Computed values

Compound & Symmetry & Case & experiment & Theory & Remark & Result \\
\hline
Pt$_2$CuNi$_3$ & C2/m, no. 12 & - & - & AM05 & - & DOS within ~0.4 eV of E$_F$ 1.403 states/eV per atom; spin polarization near the Fermi level -47.52 %; maximum atom-resolved spin moment 0.669 μ_B \\
SrTl & Pm-3m & - & - & PBEsol & without LO-TO splitting & ω$_{max}$(Γ) 92 cm⁻¹ \\
Rb2MgZn2Se4 & C2/m & - & - & SevenNet-l3i5 (machine-learned potential) & - & bulk modulus B$_0$ 26 GPa \\
LiNaSe & P4/nmm, no. 129 & - & - & SCAN & - & average volume per atom 19.9 A^3/atom \\
Sc3CuAl3Si2 & P-62m & - & - & PBEsol & - & DOS within ~0.2 eV of E$_F$ 0.523 states/eV per atom; G$_{Hill}$ 73.36 GPa; VRH Young's modulus 179.1 GPa; elastic stiffness coefficient c$_{11}$ 188.8 GPa; elastic stiffness coefficient c$_{12}$ 66.07 GPa; elastic stiffness coefficient c$_{13}$ 65.24 GPa \\
Al$_2$Co$_3$Si & P4/mmm, no. 123 & - & - & SevenNet-0 (machine-learned potential) & - & softest optical mode frequency at q = 0 (negative if unstable) 131.7 cm⁻¹ \\
ordered NaIn$_{0.5}$Ga$_{0.5}$H$_2$ & Amm2, no. 38 & +2.4% uniaxial strain along [001] & - & HSE06 & - & average volume per atom 16.8 A^3/atom \\
tetragonal PbTiO3 & P4mm & - & - & QSGW & - & calculated smallest valence-to-conduction band gap at the same k-point 4.785 eV \\
SrAuSi3 & I4mm & - & - & PET-OMAD-S (machine-learned potential) & - & average volume per atom 19.0 A^3/atom \\
Zn$_2$BeSeTe$_2$ & Imm2, no. 44 & - & - & AM05 & - & average volume per atom 24.1 A^3/atom \\
CoRuZrSc & P4mm, no. 99 & - & - & optPBE-vdW & - & θ$_D$ from the mean sound velocity 388.1 K \\
ordered Mg$_{0.25}$Cd$_{0.25}$Zn$_{0.5}$Te$_{0.75}$S$_{0.25}$ & Cm, no. 8 & - & - & LDA & - & average volume per atom 27.6 A^3/atom \\
BeMg$_3$H$_4$F$_4$ & C2, no. 5 & - & - & r2SCAN+D3(BJ)-ATM & doubtful: it includes the strain energy of another functional's geometry & formation energy referenced to the I212121 phases of BeHF and MgHF -0.753 meV per atom \\
Mg3SnTe4 & R-3m & - & - & MACE-MPA-0 (machine-learned potential) & - & ΔE$_f$ -0.69 eV per atom \\
Sr$_3$S$_2$Te & P-3m1, no. 164 & - & - & r2SCAN & - & ΔE$_f$ -2.29 eV per atom \\
Mo5Ru & P4/mmm & - & - & HSE06 & - & calculated energy gap 0.00 eV \\
RhRuZrSc & P4mm, no. 99 & - & - & LDA & doubtful & DOS within ~0.2 eV of E$_F$ 0.379 states/eV per atom; average Fermi velocity 3.167 10⁵ m/s \\
AlCu$_3$ & P6$_3$/mmc, no. 194 & - & - & AM05 & doubtful: it includes the strain energy of another functional's geometry & E − E(Fm-3m) -19.03 meV per atom \\
SnGa$_2$MgN$_4$ & I-42m, no. 121 & - & - & TM & - & average volume per atom 12.6 A^3/atom \\
cesium hexafluoroaurate & R-3m, no. 166 & -1% biaxial strain in the (0001) plane & unstrained CsAuF6 (R-3): highest zone-centre phonon 640 cm⁻¹ (powder, infrared absorption) & r2SCAN & without LO-TO splitting & ω$_{max}$(Γ) 629 cm⁻¹ \\
V$_2$Se & P4/nmm, no. 129 & on the lattice of Ta2Se & - & r2SCAN+rVV10 & - & DOS within ~0.2 eV of E$_F$ 0.872 states/eV per atom \\
PbNi$_2$Ti & Fm-3m, no. 225 & - & - & PBEsol & - & average volume per atom 14.4 A^3/atom \\
CuCaGe & P-6m2, no. 187 & - & - & PET-OMat-S (machine-learned potential) & - & ΔE$_f$ -0.45 eV per atom \\
Cd$_2$CaP$_2$ & P-3m1, no. 164 & - & band gap 1.58 eV (powder, photoluminescence) & DSH & - & calculated smallest valence-to-conduction band gap at the same k-point 1.486 eV \\
hcp cadmium metal & - & -2.25% uniaxial strain along [11-20] & unstrained Cd (P63/mmc): volume 21.59 Å³/atom (diffraction) & PBEsol & - & average volume per atom 20.8 A^3/atom \\
indium(III) antimonide & - & +3% biaxial strain in the (001) plane & - & PET-OMAD-S+D3(BJ) (machine-learned potential) & - & strain energy 9.526 meV per atom; half-trace of the in-plane stress tensor (compression negative) 1.415 GPa \\
Pt & R-3m & - & Pt (fcc, Fm-3m): density 21.4 g/cm³ (293 K) & r2SCAN & - & mass density 21.09 g/cm³; mean nearest-neighbor separation 2.751 Å; lattice parameter a 2.751 Å; c-axis lattice parameter 21.09 Å; average Pt-site bond length (12 nearest neighbors) 2.791 Å \\
VRbBr$_6$ & C2/m, no. 12 & - & - & PBEsol & - & softest optical mode frequency at q = 0 (negative if unstable) 24.76 cm⁻¹ \\
W2NiAl3 & R-3m & - & - & PET-OMat-S (machine-learned potential) & - & G$_{Hill}$ 109.3 GPa; VRH Young's modulus 271.5 GPa; elastic stiffness coefficient c$_{11}$ 301.5 GPa; elastic stiffness coefficient c$_{12}$ 81.69 GPa; elastic stiffness coefficient c$_{13}$ 106.6 GPa; elastic stiffness coefficient c$_{33}$ 409.8 GPa \\
ordered YTiSi$_{0.75}$Ge$_{0.25}$ & I4mm, no. 107 & - & - & PBEsol & - & bulk modulus B$_0$ 96 GPa \\
AlAuTi & I4mm, no. 107 & - & - & HSE12s & - & calculated energy gap 0.00 eV \\
Al$_3$Pt$_2$Ru$_2$Ti & P4mm, no. 99 & - & - & r2SCAN+SOC & - & ΔE$_f$ -0.93 eV per atom \\